Computed values

* zinc-blende CdSe (F-43m): GGA-PBEsol bulk modulus 53 GPa; vs measured: CdSe (wurtzite, P63mc): bulk modulus 53 GPa
* HfZrTi2N4 (I-4m2): PET-MAD-S 1.6 (machine-learned potential) bulk modulus 235 GPa